How well do first-principles methods describe C24H12I4N2 (P-1)?

Volume. Calculations give 13.13 Å³/atom with r2SCAN+rVV10. Experiment gives 14.60 Å³/atom (293 K, diffraction) and 13.93 Å³/atom (293 K, diffraction).